Ta4CoSi (P4/mcc): theory against experiment

Lattice constant a. Calculations give 6.17 Å with r²SCAN. Experiment gives 6.178 Å (polycrystal, 300 K, powder X-ray Rietveld).

Lattice constant c. Calculations give 4.971 Å with r²SCAN. Measurements give 4.984 Å (polycrystal, 300 K, powder X-ray Rietveld).

Debye temperature. Calculations give 237.2 K with SevenNet-l3i5 (machine-learned potential) and 397 K with PBEsol. Experiment gives 346 K (polycrystal, calorimetric, heat capacity at 0.6-10 K).